Calculated properties

HSE06 gives a (11-20)-oriented surface of rhombohedral BeK$_{4}$P$_{2}$ (R-3m) (13.8 Å thick film) an E$_{vac}$ − E$_{CBM}$ of 1.94 eV.
r²SCAN+D3(BJ) gives a (11-20)-oriented surface of trigonal HgScRbBr$_{6}$ (P312) (14.1 Å thick film) an ionisation energy of 7.20 eV.
PBEsol predicts that neutral B at an interstitial site (B$_\text{i}$) in tetragonal ZnFe$_{8}$ (I4/mmm) (supercell size: 27 atoms) has an electronic density of states near the Fermi level (within about 0.4 eV) of 0.934 states/eV per atom, a spin polarization ratio near the Fermi energy of 6.08 % and a maximum site-projected spin moment of 2.291 Bohr magnetons.
r2SCAN gives a (010)-oriented surface of orthorhombic Al$_{8}$CuRu$_{3}$ (Immm) (4.2 Å thick film) an electronic density of states near the Fermi level (within about 0.2 eV) of 0.379 states/eV per atom.
r²SCAN+rVV10 gives trigonal Bi$_{2}$Pb$_{2}$S$_{5}$ (P-3m1) a m$_{e}$* of 0.25 m₀.
PBEsol+D3(BJ) gives a sheet of epsilon-InSe (P-6m2) (3 layers) a computed E$_{gap}$ of 0.79 eV. In experiments on InSe (P-6m2), the optical gap is 1.9 eV (film, 2 layers, 300 K, photoluminescence).
HSE06 gives a neutral As antisite on the Mg site (As$_\text{Mg}$) in monoclinic Pd$_{3}$Mg$_{2}$As$_{2}$ (C2/m) (28-atom supercell, elemental reference states) (remark: doubtful: it includes the strain energy of another functional's geometry) an E$_{form}$ of 1.50 eV.
MACE-MPA-0 (machine-learned potential) gives a Ca dopant on a Sr site (Ca$_\text{Sr}$) in rhombohedral Al$_{2}$CuSr (R-3m) (1 of 8 replaced) a ΔE$_{sub}$ of 0.06 eV.
r2SCAN predicts that a sheet of monoclinic SnVZrSe$_{6}$ (Cm) (2L) has an electronic density of states near the Fermi level (within about 0.2 eV) of 0.307 states/eV per atom and a maximum site-projected spin moment of 1.454 Bohr magnetons.
SevenNet-l3i5 (machine-learned potential) predicts that MgTiAu4 (P4/mmm) has an E$_{f}$ of -0.47 eV per atom.
r2SCAN predicts that a (10-10) film of TiTaAl (about 8 Å thick, with Ga for the outermost Al) has an electron work function of 3.98 eV.
r2SCAN predicts that a (100)-oriented surface of tetragonal Cu$_{2}$MgSiSe$_{4}$ (I-42m) (5.7 Å thick film) (remark: doubtful: the cells may differ in a second way, such as a distortion that only some of them made, so their differences needn't come from the stated change) has a computed E$_{gap}$ of 2.63 eV.